Crystal, Symmetry, System, experiment, Theory, Remark, Result
Fe3Al, Fm-3m, -, -, r2SCAN, -, volume 12.1 Å³/atom
ordered Sn0.75Ge0.25Se2, P-3m1, -, -, PBE+D3(BJ), -, volume 24.7 Å³/atom
TeMoO6, Pmm2, -, -, LDA, doubtful, density of states within about 0.2 eV of the Fermi level 0.141 states/eV per atom
Sc2InAlN4, R-3m, -, -, PET-OMat-S (machine-learned potential), -, bulk modulus 195 GPa
1T-PtSSe, -, +2.4% (0001) biaxial strain, -, PBE+D3(BJ), -, lattice constant a 3.766 Å; lattice constant c 4.555 Å; density 9.088 g/cm³; mean distance to the nearest neighbour 2.472 Å; shortest distance from Pt to its first shell of neighbours 2.452 Å; longest distance from Pt to its first shell of neighbours 2.514 Å
NiLi, Pm-3m, -, -, MACE-MPA-0 (machine-learned potential), without LO-TO splitting, highest zone-center phonon 411 cm-1
ordered Sc0.5In0.5N, R-3m, -, -, PBE, without LO-TO splitting, highest zone-center phonon 563 cm-1
AgInSe2, R-3m, "+2.4% [1-100] uniaxial strain, lateral dimensions fixed", -, LDA, -, density of states within about 0.2 eV of the Fermi level 0.379 states/eV per atom; mean Fermi velocity 4.785 10⁵ m/s
NiAs-type NbS, P63/mmc, -, volume 15.42 Å³/atom (diffraction), PET-OMat-S (machine-learned potential), -, volume 16.1 Å³/atom
ordered InP0.5As0.5, P-4m2, +2.25% (001) biaxial strain, -, r2SCAN, -, volume 27.6 Å³/atom
BaFe2SnO6, R3, -, -, LDA, -, magnetic moment 0.00 μB/atom
In3Al2B3N8, Pmm2, -, -, PBE+D3(BJ), -, volume 13.3 Å³/atom
SbTaBi2I2, P-6m2, -, -, PBE+D3(BJ), -, formation energy 0.11 eV/atom
HfSnSSe3, P3m1, at 4.5 GPa, -, r²SCAN+rVV10, -, calculated smallest direct gap 1.541 eV
SnZrGe2Se8, Pmm2, -, -, optB88-vdW, -, density of states within about 0.4 eV of the Fermi level 0.467 states/eV per atom
rock-salt RbCl, Fm-3m, -, "RbCl (Fm-3m): highest zone-centre phonon 118 cm⁻¹ (film, far-infrared transmission)", PBEsol, without LO-TO splitting, highest zone-center phonon 114 cm-1
Cd3P2, Pn-3m, -, -, PBE, doubtful, density of states within about 0.2 eV of the Fermi level 0.109 states/eV per atom
BaO, P4/nmm, at the lattice parameters of PbO, -, PBE+D3(BJ), -, mean distance to the nearest neighbour 2.394 Å; mean distance from the Ba site to its 4 nearest neighbours 2.394 Å
Hf2ZrCN, R3m, -1.5% biaxial strain in the (0001) plane, -, SCAN, -, volume 14.2 Å³/atom
K2TaNbO6, Pm, -, -, PBE, doubtful: it includes the strain energy of another functional's geometry, formation energy -2.62 eV/atom
Sb7GaAs8, Pm, -, -, LDA, -, density of states within about 0.4 eV of the Fermi level 0.282 states/eV per atom
In2AlN3, Immm, on the lattice of Sc2AlN3, -, PBEsol, -, mean distance to the nearest neighbour 2.105 Å; mean distance from the In site to its 6 nearest neighbours 2.222 Å
CSi3, P3m1, -, -, PBEsol, -, density of states within about 0.2 eV of the Fermi level 0.247 states/eV per atom; mean Fermi velocity 5.553 10⁵ m/s; shear modulus (Hill average) 56.72 GPa; Young's modulus (Hill average) 144.9 GPa; elastic constant C11 143.7 GPa; elastic constant C12 52.05 GPa
CsTlFBr, P4mm, -, -, r2SCAN, -, electron effective mass 0.47 m_e